Cd3GeS3Te in Amm2 by DFT (LDA) -> harmonic mean of the directional hole effective masses 0.659 m_e
AcFeO6Cl in P312 by SevenNet-0 (machine-learned potential) -> lowest optical phonon frequency at Γ (imaginary shown as negative) -179.4 cm^-1
LaY2Co4Ga2 in C2/m, +0.75% uniaxial strain along [001] by DFT-PBEsol -> volume 17 Å³ per atom
NiCuAl2 in Imm2, +3% biaxial strain in the (001) plane by DFT (r2SCAN) -> maximum first-shell Al–neighbour separation r_max 2.828 Å, relative change in the (001) interplanar spacing -2.593 %
ZrCo6P4 in P-6m2, +2.4% biaxial strain in the (10-10) plane, other dimensions held by PBEsol+DMFT -> maximum dynamically screened moment of a d shell in the paramagnetic state 0.208 Bohr magnetons, largest instantaneous d-shell moment m_inst 1.400 Bohr magnetons, mass enhancement m*/m 1.425
YScZr6Cu4 in Amm2 by r²SCAN+D3(BJ)-ATM (remark: doubtful: it includes the strain energy of another functional's geometry) -> energy per atom referenced to the I4mm atomic arrangement -0.063 meV per atom
AgCu2SbSe4 in I-42m by DFT-PBEsol -> volume 24 Å³ per atom
PdNi6Au2In3 in P3m1 by PET-OMat-S (machine-learned potential) -> volume 15 Å³ per atom
HfTaTi2O8 in C2/m, +1.5% biaxial strain in the (001) plane by hybrid DFT (HSE06) -> magnetic moment per atom 0.1 μB per atom
GaTaO4 (gallium tantalate) in P-421m by hybrid DFT (HSE06) -> energy per atom referenced to the Cmmm atomic arrangement 3.029 meV per atom
GeSi5 in P3m1, +1.2% uniaxial strain along [11-20] by PET-MAD-S 1.6 (machine-learned potential) -> strain energy Es 1.327 meV per atom, longitudinal stress in uniaxial tension (+) or compression (−) 1.687 GPa
Fe6Pt5Ni in Immm by EAM (force field) -> volume 12 Å³ per atom
NaCdAsO4 in I-4 by HSEsol -> theoretical smallest valence-to-conduction band gap at the same k-point 4.420 eV, harmonic mean of the directional hole effective masses 4.658 m_e
C8H5ClN4 in P-1, at 1.5 GPa by rVV10 -> volume 10 Å³ per atom [observed: C8H5ClN4 (P-1) at ambient pressure: volume 11.48 Å³/atom (187 K, diffraction)]
tetragonal tungstic oxide in P4/ncc, +3.6% uniaxial strain along [100], other dimensions held by optB88-vdW -> harmonic mean of the directional hole effective masses 1.623 m_e
MoRu2 in C2/m, +3% uniaxial strain along [100], other dimensions held by r²SCAN+rVV10 -> D(E) averaged from about 0.2 eV below to about 0.2 eV above EF 0.808 states/eV per atom